DFT (r2SCAN) gives a neutral Mg interstitial (Mg$_{i}$) in Mg$_2$Pb (magnesium plumbide) [P$\bar{3}$m1, No. 164] (27-atom supercell) a density of states N(E) averaged over approximately E$_F$ ± 0.4 eV of 0.380 states/eV per atom.
SCAN predicts that an ultrathin sheet of Sb$_2$S$_3$ (antimony sulfide) [C2/m, No. 12] (thickness 1 layer) has an E$_{vac}$ − E$_{CBM}$ of 4.78 eV.
DFT (r2SCAN) predicts that L12 PdAu3 [Pm-3m] has a mean atomic volume of 16.8 Å³ per atom.
PET-OMat-S (machine-learned potential) gives a substitutional Ag impurity at the Cu site (AgCu) in Al$_4$ZnCu [I422, No. 97] (1-in-4 replacement) a substitutional energy of 0.61 eV.
DFT (PBE) gives a substitutional As impurity at the Se site (AsSe) (site 3 of 5) in Mo$_3$WS$_3$Se$_5$ [P3m1, No. 156] (with 20% arsenic) (remark: doubtful) a total magnetization of the cell of 0.432 μB and a maximum atom-resolved spin moment of 0.260 μB.
DFT (r2SCAN) gives a neutral vacancy on the Zr sublattice (VZr) in InZr$_2$C MAX phase [P6$_3$/mmc, No. 194] (32-atom supercell) a density of states N(E) averaged over approximately E$_F$ ± 0.4 eV of 0.433 states/eV per atom.
DFT (PBE) gives a neutral Ni vacancy in TiNi2Al [Fm-3m] (32-atom cell) a density of states N(E) averaged over approximately E$_F$ ± 0.4 eV of 0.798 states/eV per atom.
PBE+D3(BJ) gives InAlSeTe [Pm] a largest normal-mode wavenumber at the simulation cell's Brillouin-zone center of 347.4 cm^-1 and a hole effective mass m$_h$* harmonically averaged over directions of 0.205 m0.
DFT (PBEsol) predicts that SnIn$_3$Au$_2$ [R3m, No. 160] has a length of lattice vector a of 4.648 Å, a lattice constant c of 22.77 Å, a ρ of 10.02 g/cm^3, a mean nearest-neighbour distance of 2.832 Å and a shortest nearest-neighbor distance of 2.817 Å.
MACE-MPA-0 (machine-learned potential) gives SnTi$_2$HfO$_8$ [P3m1, No. 156] a largest normal-mode wavenumber at the simulation cell's Brillouin-zone center of 932.4 cm^-1.
DFT (PBEsol) predicts that an ultrathin sheet of SnGe$_2$Si$_3$P$_6$ has an E$_{vac}$ − E$_{CBM}$ of 4.16 eV.
SevenNet-l3i5+D3(BJ) (machine-learned potential) gives the (010) Zn$_2$CdO$_3$ surface [Imm2, No. 44] (film thickness 5.0 Å) a surface energy per unit area of 1.14 J/m^2.
DFT (PBEsol) gives Co$_4$Ru [C2/m, No. 12] a density of states N(E) averaged over approximately E$_F$ ± 0.2 eV of 1.492 states/eV per atom, a DOS spin polarization near E$_F$ of -22.76 % and a maximum atom-resolved spin moment of 1.431 μB.
DFT (PBE) gives the (10$\bar{1}$0) Al$_2$Co surface [P$\bar{3}$m1, No. 164] (film thickness 9.5 Å) a total magnetic moment per atom of 0.43 μB/atom.
DFT (PBE) gives matlockite-type SrFCl [P4/nmm] an average ε$_∞$ of 2.864, an isotropically averaged refractive index n(λ → ∞) of 1.692 and a linear birefringence (e-ray index minus o-ray index) of -0.018. Experiment gives it an electronic permittivity of 2.645 (along c) and a refractive index of 1.651 (at 589 nm, middle principal value).
DFT (PBEsol) predicts that a substitutional Nb impurity at the Zr site (NbZr) in a sheet of ordered Zr$_{0.5}$Ti$_{0.5}$Te$_2$ (with 16.7% niobium) has a work function Φ of 4.81 eV.